Computed values

Within rVV10, a sheet of Hf4ZrS8Te2 in C2/m (2 layers) is found to have a cleaving energy of 0.32 J/m^2.
The (010) surface of ordered MgS0.2Se0.8 in #71 (t_film = 5.4 Å) was studied in sX-LDA, where its calculated energy band gap equals 2.79 eV.
Within LDA, a neutral vacancy on the tin sublattice (V_Sn) in Br1 La5 Sn3 in #193 (36-atom supercell, referenced to the pure elements) (remark: doubtful: it includes the strain energy of another functional's geometry) is found to have an energy of formation of 3.20 eV.
A neutral native niobium interstitial (Nb_i) in Ag3 Nb1 Se2 Te2 in #35 (32-atom supercell, referenced to the pure elements) was studied in PBEsol, where its energy of formation equals 1.35 eV.
Within LDA, TiMo2AlC2 in P63/mmc is found to have a near-Fermi-level density of states (DOS, window half-width ≈ 0.4 eV) of 0.444 states/eV per atom.
Within HISS, a neutral vacancy on the sulfur sublattice (V_S) (next to 1 S) in a sheet of As1 S2 (30-site supercell) is found to have a CBM depth below vacuum of 3.49 eV.
Within MS0, Pt2 S4 Te2 V1 in #12 (remark: doubtful) is found to have a near-Fermi-level density of states (DOS, window half-width ≈ 0.2 eV) of 0.212 states/eV per atom and a spin polarization P close to the Fermi level of 57.58 %.
Within r2SCAN+rVV10, C2 N2 Nb1 Ti3 in #160 (remark: doubtful: it includes the strain energy of another functional's geometry) is found to have a heat of formation of -1.41 eV per atom.
A substitutional chlorine impurity at the oxygen site (Cl_O) (next to 1 Ni) in Bi2 Ni1 O6 in #136 (1 in every 24 substituted) was studied in PBEsol+DMFT, where its largest persistent d-electron local moment in the paramagnet equals 1.809 μB and its largest unscreened (instantaneous) d-shell local moment equals 1.874 μB.
A substitutional sulfur impurity at the arsenic site (S_As) in As1 P1 Si1 Zn1 in #24 (1 in every 8 substituted) was studied in PBEsol, where its calculated width of the largest electronic gap close to EF equals 0.907 eV and its calculated occupied-unoccupied gap equals 0.000 eV.
A neutral vacancy on the aluminum sublattice (V_Al) in Al1 Co1 Li1 Ta1 in #216 (32-site supercell) was studied in HSE06, where its calculated width of the largest electronic gap close to EF equals 0.842 eV and its calculated occupied-unoccupied gap equals 0.000 eV.
Within LDA, a substitutional manganese impurity at the magnesium site (Mn_Mg) (next to 4 Ir, 4 Li and 6 Mg) in Ir1 Li2 Mg1 in #215 (1 in every 8 substituted) (remark: doubtful: it includes the strain energy of another functional's geometry) is found to have a ΔE_sub of 1.14 eV.
A substitutional zirconium impurity at the titanium site (Zr_Ti) in C2 In2 Ti1 V3 in #156 (1 in every 4 substituted) was studied in PET-OMat-S (machine-learned potential), where its ΔE_sub equals 0.36 eV.
A sheet of NbAsSe5 in P21/m (2 layers) was studied in v2-sregTM, where its E_vac − EF equals 4.79 eV.
Within vdW-DF2, a neutral vacancy on the cadmium sublattice (V_Cd) (site 2 of 5) in Cd5 S4 Se2 Zn1 in #8 (24-atom supercell, referenced to the pure elements) (remark: doubtful: it includes the strain energy of another functional's geometry) is found to have an energy of formation of 2.68 eV.
The (101) surface of Ir4 Ti4 Zr5 in #87 (t_film = 11.9 Å) was studied in PBEsol, where its calculated energy band gap equals 0.00 eV.
The (110) surface of Ag1 Ca2 in #62 (t_film = 7.1 Å) was studied in LDA, where its near-Fermi-level density of states (DOS, window half-width ≈ 0.2 eV) equals 0.838 states/eV per atom.
Cd substituting for Ag (site 2 of 2) in MgAg2AsS4 in I-4 (1 in 8) was studied in r2SCAN+SOC, where its ΔE_sub equals -1.22 eV.
In experiments on Ba1 Cd1 S2 (Pnma), the volume is 26.38 Å³/atom (diffraction). Ba1 Cd1 S2 in #62 was studied in PBEsol, where its atomic volume equals 25.7 Å³ per atom.
Within r2SCAN+D3(BJ)-ATM, a substitutional oxygen impurity at the carbon site (O_C) in C1 Hf3 Sb1 in #63 (1 in every 6 substituted) is found to have a near-Fermi-level density of states (DOS, window half-width ≈ 0.4 eV) of 0.366 states/eV per atom.
Within r²SCAN, a neutral rhodium-on-iron antisite defect (Rh_Fe) in Fe2 Pd1 Rh1 in #123 (32-site supercell) is found to have a mean outward displacement of first-shell atoms from the defect site of 0.005 Å and a max. displacement of host atoms of 0.084 Å.
The (100) surface of Co5 Mn1 Zn2 in #139 (t_film = 10.0 Å) was studied in PBEsol, where its calculated energy band gap equals 0.00 eV.
Within PBEsol, KGaPH in P3m1 is found to have a G_Hill of 26.34 GPa, a Young's modulus E in the Hill approximation of 64.45 GPa, a stiffness matrix element C11 of 106.0 GPa and a stiffness matrix element C12 of 28.31 GPa.
Within PET-MAD-S 1.6 (machine-learned potential), the (010) surface of Ti4 W1 in #11 (t_film = 6.9 Å) is found to have a γ_surf of 2.27 J/m^2.
Within AM05, B20 PtAl in #198 is found to have a near-Fermi-level density of states (DOS, window half-width ≈ 0.4 eV) of 0.242 states/eV per atom.
The (001) surface of Cr1 S3 Sb1 in #62 (t_film = 6.3 Å) was studied in LDA, where its CBM depth below vacuum equals 4.08 eV.
The (10-10) surface of Ta1 Zn3 in #194 (t_film = 11.9 Å) was studied in r²SCAN, where its E_vac − EF equals 4.46 eV.
N2 Te1 U2 in #139 was studied in LDA, where its near-Fermi-level density of states (DOS, window half-width ≈ 0.4 eV) equals 1.829 states/eV per atom, its spin polarization P close to the Fermi level equals 81.16 % and its maximum site-projected spin moment equals 1.456 μB.
A neutral vacancy on the lanthanum sublattice (V_La) in Bi1 La1 O2 Te1 in #107 (25-site supercell) was studied in DSH, where its net μ_spin per cell equals 1 μB.
A substitutional gold impurity at the rhodium site (Au_Rh) (site 1 of 4) in Pt3 Rh8 in #12 (1 in every 24 substituted) was studied in AM05, where its near-Fermi-level density of states (DOS, window half-width ≈ 0.4 eV) equals 1.550 states/eV per atom.
Ca1 Cu2 La2 O6 in #139 was studied in PBEsol (remark: without LO-TO splitting), where its highest phonon wavenumber at q = 0 (without LO–TO splitting) equals 654 cm^-1.
Within PBEsol, a substitutional indium impurity at the aluminum site (In_Al) (site 2 of 2) in Al3 C3 Hf4 Nb2 in #15 (1 in every 6 substituted) is found to have a near-Fermi-level density of states (DOS, window half-width ≈ 0.4 eV) of 0.345 states/eV per atom.